DFT results

We ran DFT-PBEsol on orthorhombic TaNbAsP [Imm2] (-2.4% biaxial strain in the (010) plane) and found that its DOS within ~0.2 eV of EF is 0.143 states/eV per atom, its total energy per atom referenced to zero strain is 17.52 meV per atom and its direction-averaged in-plane stress σip (positive for tension) is -7.236 GPa.

We ran PBE0@PBE on wurtzite boron arsenide [P63mc] and found that its calculated band gap is 2.40 eV. In experiments on BAs (cubic (zinc blende), F-43m), the band gap is 1.82 eV (single crystal, 300 K, UV-visible absorption).

We ran PET-OMAD-S (machine-learned potential) on wurtzite aluminum nitride (+0.5% uniaxial strain along [1-100]) and found that its total energy per atom referenced to zero strain is 0.248 meV per atom and its uniaxial stress (tension positive) is 1.541 GPa.

We ran PET-OMat-S (machine-learned potential) on hexagonal ZnS (zinc sulfide) [P63mc] (+1% biaxial strain in the (0001) plane) and found that its V/N is 20.5 A^3/atom. Measurements on unstrained ZnS (16-layer polytype, P63mc) find a volume of 19.78 Å³/atom (diffraction).

When monoclinic Mo3ReS4Te4 [Pm] (+2.4% biaxial strain in the (001) plane) is calculated with r2SCAN+D3(BJ), the maximum first-shell Re–neighbour separation r_max is 2.937 Å and the strain perpendicular to the (001) plane is -2.179 %.

When R-Nb2O5 [C2/m] is calculated with PET-OMat-S (machine-learned potential), the V/N is 14.7 A^3/atom. Experimentally, it has a volume of 14.64 Å³/atom (diffraction).

When In3Cu5O4 [Pm] (at 4 GPa) is calculated with DFT-PBEsol, the DOS within ~0.4 eV of EF is 0.190 states/eV per atom.

When monoclinic Ge4SSe3 [Pm] (-1% uniaxial strain along [001]) is calculated with DFT (LDA), the total energy per atom referenced to zero strain is 0.455 meV per atom and the uniaxial stress (tension positive) is -0.695 GPa.

We ran r2SCANh on rhombohedral Ga2SeS [R3m] and found that its calculated band gap is 2.03 eV.

When tetragonal Sr2GaSbO6 [P4/mmm] (on the lattice of Ba2GaSbO6) is calculated with DFT (r2SCAN), the shear modulus (VRH average) is 82.66 GPa, the Hill Young's modulus EH is 199.6 GPa, the elastic stiffness c11 is 244.6 GPa, the elastic stiffness c12 is 67.48 GPa and the elastic stiffness c13 is 63.76 GPa.

When W2S3Se [Pmm2] is calculated with r2SCAN+D3(BJ), the lattice parameter along the a axis is 3.201 Å, the cell length b is 12.60 Å, the lattice constant c is 5.540 Å, the density is 8.067 g/cc and the average nearest-neighbor distance ⟨dNN⟩ is 2.425 Å.

We ran PET-OMat-S (machine-learned potential) on cubic scandium mercury carbide ScHg3C [Pm-3m] and found that its elastic stiffness c11 is 43.53 GPa, its elastic stiffness c12 is 65.49 GPa and its elastic stiffness c44 is 7.66 GPa.

We ran SevenNet-l3i5 (machine-learned potential) on cubic Ru (ruthenium) [Im-3m] and found that its V/N is 13.8 A^3/atom. Experimentally, Ru (P63/mmc) has a volume of 13.55 Å³/atom (diffraction).

We ran DFT (LDA) on cubic Nb (niobium) [Fm-3m] and found that its DOS within ~0.2 eV of EF is 1.506 states/eV per atom and its mean Fermi speed is 5.065 10⁵ m/s.

We ran rVV10 on orthorhombic palladium disulfide and found that its lattice parameter along the a axis is 5.590 Å, its cell length b is 5.664 Å, its density is 4.763 g/cc and its average nearest-neighbor distance ⟨dNN⟩ is 2.203 Å. As measured, it has a = 5.46, b = 5.541, c = 7.531 Å (powder, on the paper's own axes) and a density of 4.71 g/cm³ (orthorhombic).

When monoclinic Sn5S3Se7 [Cm] is calculated with PET-OMat-S+D3(BJ) (machine-learned potential), the B0 is 35 GPa.

When rutile-type ZrO2 [P42/mnm] (-1.2% biaxial strain in the (100) plane) is calculated with PET-OMat-S+D3(BJ) (machine-learned potential), the V/N is 12.8 A^3/atom. Experimentally, unstrained ZrO2 (P21/c) has a volume of 11.70 Å³/atom (diffraction).

We ran DFT-PBE on Al2PAs [R3m] (remark: without LO-TO splitting) and found that its top zone-centre optical mode is 432 cm^-1.

When rhombohedral lutetium gallium oxide Lu3GaO6 [R3] is calculated with hybrid DFT (HSE06), the calculated smallest direct gap is 5.718 eV.

We ran DFT-PBE on tetragonal rubidium potassium chloride RbKCl2 [P4/mmm] (-2.4% uniaxial strain along [001], other dimensions held) and found that its lowest ω_opt(Γ) (< 0 if imaginary) is 31.07 cm^-1, its mean electronic dielectric constant ε∞ is 2.602, its long-wavelength index of refraction (isotropic average) is 1.613 and its refractive index difference ne − no is -0.006.

We ran PBE+U on monoclinic chromium vanadium oxide Cr2V3O9 [Cc] and found that its largest local spin magnetic moment μ_spin is 3.710 μ_B.

When NaYNi4Si2 [P-6m2] is calculated with PET-OMat-S (machine-learned potential), the V/N is 16.6 A^3/atom.

We ran DFT-PBE on InAsS2 [P-6m2] (remark: doubtful: it includes the strain energy of another functional's geometry) and found that its ΔHf is 0.09 eV atom⁻¹.

When tetragonal platinum(II) sulfide (+0.5% biaxial strain in the (100) plane) is calculated with GW (G0W0 from PBE), the calculated smallest direct gap is 1.148 eV. Experiment gives unstrained PtS (tetragonal, B17, P42/mmc) an optical gap of 0.8 eV (polycrystal).

When tetragonal In3PAs2 [I-4m2] is calculated with PET-OMat-S (machine-learned potential), the lowest ω_opt(Γ) (< 0 if imaginary) is 51.30 cm^-1.

We ran DFT-PBEsol on trigonal SiC5 [P3m1] and found that its calculated smallest direct gap is 3.081 eV.

We ran PET-OMat-S (machine-learned potential) on cubic scandium cadmium carbide ScCd3C [Pm-3m] and found that its V/N is 20.4 A^3/atom.

We ran GFN1-xTB (tight binding) on orthorhombic HfTi3C2N2 [Pmm2] and found that its B0 is 220 GPa.

We ran DFT-PBE on a free-standing 2D crystal of Sn3GeS8 (+3% uniaxial strain along a shortest lattice vector) and found that its VBM depth below vacuum is 7.05 eV.

When rhombohedral AlB3N2P2 [R3m] (at 6 GPa) is calculated with DFT-PBE, the V/N is 9.8 A^3/atom.

We ran DFT-PBEsol on orthorhombic bismuth molybdenum oxide Bi2MoO6 [Cmce] (at 4 GPa) and found that its V/N is 12.8 A^3/atom. When Bi2MoO6 (Pca21) at ambient pressure is measured, the volume is 13.59 Å³/atom (diffraction).

We ran PBEsol+D3(BJ) on hexagonal Cs2O (cesium oxide) [P63/mmc] (remark: doubtful: it relaxed to a cell whose proportions differ from the given one's by over 8%) and found that its V/N is 27.3 A^3/atom. Experimentally, Cs2O (R-3m) has a volume of 33.10 Å³/atom (diffraction).